crystal; space group; functional; bulk modulus B [GPa]; expt.
T′-samarium cuprate; I4/mmm, No. 139; r²SCAN; 157; -
monoclinic NaCu(SO4)F; C2/c, No. 15; r2SCAN+U+rVV10; 65; -
tetragonal Y3Bi2Te; I4/mmm, No. 139; r²SCAN; 61; -
rhombohedral ZrNb2C2; R-3m, No. 166; r²SCAN; 227; -
tetragonal La3Al2O7; I4/mmm, No. 139; r²SCAN; 189; -
TcNi2; Immm; r²SCAN; 272; -
orthorhombic Sc4SbTe3; Cmmm, No. 65; r2SCAN+rVV10; 69; -
orthorhombic Sr3Pd2Sn7; Cmmm, No. 65; r²SCAN; 56; -
rhombohedral Pd32Ga3Te9; R3, No. 146; r²SCAN; 142; -
hexagonal In4Se3S; P6_3mc, No. 186; r²SCAN; 20; -
Sc4S3; Pm-3m; r²SCAN; 97; -
hexagonal Li4MgAu; P6/mmm, No. 191; r²SCAN; 35; -
tetragonal CdBe4Te5; I-4m2, No. 119; r2SCAN+rVV10; 57; -
tetragonal ThMg; P4/nmm, No. 129; PBEsol; 50; -
rhombohedral TiTaN2; R-3m, No. 166; r²SCAN; 318; -
pyrite-type GeN2; Pa-3, No. 205; r²SCAN; 274; bulk modulus = 284 GPa
tetragonal thorium silicate (ThSiO4); I4_1/amd, No. 141; r2SCAN+rVV10; 183; -
monoclinic TlV4O8; Cm, No. 8; r2SCAN+U; 155; -
trigonal KBaGa; P-3m1, No. 164; PBEsol; 10; -
orthorhombic Ca2Pt3Sn5; Cmc2_1, No. 36; r²SCAN; 92; -
tetragonal AgPN2; I-42d, No. 122; r²SCAN; 198; -
orthorhombic rubidium metatitanate (Rb2TiO3); Cmce, No. 64; r²SCAN; 35; -
orthorhombic Zr4InGe7; Pmm2, No. 25; r²SCAN; 114; -
GdTiTaO6; P312; r2SCAN+U; 164; -
Na2Pd3Sn5; Cmc21; r²SCAN; 70; -
cubic AlNb3N4; Pm-3m, No. 221; r²SCAN; 296; -
tetragonal Ti5Se4; I4/m, No. 87; r²SCAN; 60; -
CaSc4Si3O13; P63; r²SCAN; 133; -
Ca4ZnO5; I4/m; r²SCAN; 125; -
NdTaO4; P2/c; r²SCAN; 159; -
tetragonal CuHg2AlSe4; I-42m, No. 121; r2SCAN+rVV10; 62; -
Ti5VC3; C2/m; r²SCAN; 203; -